Calculated properties

crystal, symmetry, case, method, result, experiment
GaSiS3, No. 162, n-type carriers, HSE06 with spin–orbit coupling, thermopower at 600 K for a doping level of 1e+18 cm⁻³ -633 uV/K; thermopower at 600 K for a doping level of 1e+19 cm⁻³ -435 uV/K; thermopower at 600 K for a doping level of 1e+20 cm⁻³ -242 uV/K; thermopower at 600 K for a doping level of 1e+21 cm⁻³ -86 uV/K, -
scheelite-type VYO4, -, -, DFT (r2SCAN), pressure coefficient of the highest-frequency mode 3.6 cm-1/GPa; mode Grüneisen parameter γ of the highest optical phonon 0.65; minimum mode Grüneisen parameter for frequencies at or above 50 cm-1 -0.25; modulus of volume elasticity 155 GPa, "bulk modulus 138 GPa (powder, high-pressure XRD)"